Crystal  Space group  System  lab value  Theory  Remark  Result
Mg6Hf2ZrIn3  C2/m  -  -  PBEsol  -  longitudinal speed of sound in a polycrystal 4.637 km/s; transverse speed of sound in a polycrystal 2.729 km/s; elastic Debye temperature 327.8 K
Ca2SnTe3  No. 164  -  -  LDA  -  hole mass (harmonic mean over directions) 0.320 m_e
MgCN2  C2/m  -  -  PBEsol  doubtful: it relaxed to a cell whose proportions differ from the given one's by over 8%  volume 10.9 Å³ per atom
Mg5Se2Te3  R3m  -  -  PBEsol  -  bulk modulus 40 GPa
TiNb2Al9  No. 69  -  -  LDA  -  volume 15.2 Å³ per atom
NaICl2  No. 15  +2% (001) biaxial strain  -  r2SCAN+D3(BJ)  -  calculated smallest direct gap 1.917 eV
LaTiPt2Zn  No. 119  biaxially strained by +2.25% in the (100) plane, cell otherwise fixed  -  SevenNet-l3i5 (machine-learned potential)  without LO-TO splitting  highest zone-center phonon frequency 183 cm⁻¹
HgZn4S2Se3  R3m  -  -  PBEsol  -  volume 22.3 Å³ per atom
Rb2NaAgTiSe4  No. 21  -  -  PET-MAD-S 1.6+D3(BJ) (machine-learned potential)  -  elastic Debye temperature 170.2 K
RbNa2BN2  I4/mmm  -  -  PET-MAD-S 1.6 (machine-learned potential)  -  lowest optical phonon at the zone centre (negative if imaginary) 112.2 cm⁻¹
NbW3S8  R-3m  -  -  rVV10  doubtful: the cell and its end members may not have kept one structure  energy of mixing from NbS2 and WS2 in the R-3m structure -6.576 meV/atom
ordered AgAlSe0.5S1.5  No. 5  -  -  MACE-MPA-0 (machine-learned potential)  -  lowest optical phonon at the zone centre (negative if imaginary) 33.24 cm⁻¹
NaClF  No. 139  -  -  EV93  -  calculated smallest direct gap 2.504 eV
Sn2Si7C  R3m  +0.75% biaxial strain in the (0001) plane  -  MACE-MPA-0 (machine-learned potential)  -  energy relative to the unstrained cell 1.034 meV/atom; mean in-plane stress, positive in tension 1.041 GPa
Mg2TiTaN4  P2/m  -  -  PBEsol+SOC  -  density of states within about 0.2 eV of the Fermi level 0.247 states/eV per atom
ordered MoS1.5Te0.5  No. 6  -  -  HSE06+D3(BJ)  -  calculated smallest direct gap 1.843 eV; shear modulus (Hill average) 49.13 GPa; Young's modulus (Hill average) 119.2 GPa; Poisson's ratio (Hill average) 0.213
NiC2N2SeS  No. 8  -  -  r2SCAN+rVV10  -  shortest distance from N to its first shell of neighbours 1.162 Å; longest distance from N to its first shell of neighbours 1.166 Å
Mg4SeTe3  Pm  -  -  r2SCAN  -  density 3.650 g/cm³; mean distance to the nearest neighbour 2.691 Å; lattice constant a 7.289 Å; lattice constant b 4.487 Å; lattice constant c 7.775 Å; β of the conventional cell 90.03 °
tetragonal CsN3  -  -  -  r2SCAN+D3(BJ)-ATM  -  volume 21.5 Å³ per atom
MgCdZnO3  P-3m1  -3% uniaxial strain along [0001], other dimensions held  -  r2SCAN+D4  -  lowest optical phonon at the zone centre (negative if imaginary) 68.16 cm⁻¹; mean electronic relative permittivity 4.347; long-wavelength refractive index (mean over directions) 2.085
CaSb2SnO6  R3  -  -  PBEsol  -  density 5.274 g/cm³; mean distance to the nearest neighbour 2.055 Å; lattice constant a 5.915 Å; lattice constant c 15.53 Å; mean distance from the Sb site to its 6 nearest neighbours 2.472 Å
double perovskite Ba2ErSbO6  -  -  volume = 14.80 Å³/atom (diffraction)  PBEsol  -  volume 14.7 Å³ per atom
RhPdZnGa  No. 99  -  -  HSE06  doubtful: it includes the strain energy of another functional's geometry  formation energy -0.80 eV per atom
MgPbBeSnTe4  No. 10  -  -  PET-MAD-S 1.6 (machine-learned potential)  -  bulk modulus 47 GPa